Computed values

When Tl2PtF6 [P-3m1, trigonal] (uniaxially strained by +3% along [1-100], zero transverse strain) is calculated with r2SCAN, the reflectivity at 589 nm is 11.64 %, the n(589 nm) is 2.036, the extinction coefficient k at 589 nm is 0.000, the n(193 nm) is 2.388 and the extinction coefficient k at 193 nm is 0.850.
We ran PET-OMAD-S+D3(BJ) (machine-learned potential) on Ga2S3 [R-3m, rhombohedral] (at a pressure of 6 GPa) and found that its volume per atom is 16.2 Å³ per atom. As measured, Ga2S3 (Cc) at ambient pressure has a volume of 21.34 Å³/atom (294 K, diffraction).
When Ca2Ga2O5 [Ima2] (-2.4% uniaxial strain along [010]) is calculated with AK13, the theoretical electronic band gap is 3.66 eV.
We ran SOGGA on Co6W7 [R-3m, rhombohedral] and found that its electronic density of states near the Fermi level (within about 0.4 eV) is 0.905 states/eV per atom.
We ran HSEsol on CH7P7O4 [Pc, monoclinic] and found that its CBM effective mass is 2.38 m0.
We ran SCAN on W3Se2Te4 [P3m1, trigonal] (-1.6% uniaxial deformation along [1-100]) and found that its CBM effective mass is 0.41 m0.
When SnPbSi4CGe5 [R3] is calculated with r2SCAN, the volume per atom is 21.4 Å³ per atom.
When Al3In5N4As4 [R3m, rhombohedral] is calculated with PET-OMAD-S (machine-learned potential) (remark: without LO-TO splitting), the highest-frequency Γ mode without LO–TO splitting is 700 cm-1.
When CrTi2N3 [I4/mmm, tetragonal] is calculated with MACE-MPA-0 (machine-learned potential), the volume per atom is 9.2 Å³ per atom.
We ran SevenNet-l3i5 (machine-learned potential) on Sc5Ag4In [P4/mmm] (+2.25% biaxial strain in the (001) plane, other dimensions held) and found that its strain energy is 8.672 meV atom⁻¹ and its mean biaxial stress (tension positive) is 2.836 GPa.
We ran SevenNet-l3i5 (machine-learned potential) on TiSc3O [Pm-3m, cubic] (remark: not the ground state) and found that its Hill shear modulus is 36.88 GPa, its E_Hill is 97.92 GPa, its elastic stiffness c11 is 137.6 GPa, its elastic stiffness c12 is 73.03 GPa, its elastic stiffness c44 is 40.30 GPa and its polycrystalline Poisson's ratio ν (Hill average) is 0.327.
We ran r2SCAN on Au2RuMg3 [P4/mmm, tetragonal] and found that its volume per atom is 16.5 Å³ per atom.
When CdCu2SiTe4 [Ama2, orthorhombic] (sheared by +6.75% between the [100] and [010] axes) is calculated with HSE06, the theoretical lowest direct bandgap is 1.197 eV, the harmonic mean of the directional hole effective masses is 0.267 m0, the strain energy is 6.185 meV atom⁻¹ and the shear stress is 1.032 GPa.
When CoVBaP2 [I-4m2, tetragonal] (at a pressure of 6 GPa) is calculated with MN15-L, the electronic density of states near the Fermi level (within about 0.2 eV) is 0.460 states/eV per atom, the spin polarization P close to the Fermi level is -39.51 % and the largest single-site spin moment (m_max) is 1.425 Bohr magnetons.
When BiAcK2Te4 [P2/m, monoclinic] is calculated with HSE06, the formation enthalpy is -1.19 eV/atom.
When MnTlF3 [Pm-3m, cubic] is calculated with SCAN, the net magnetization is 0.00 μ_B/atom.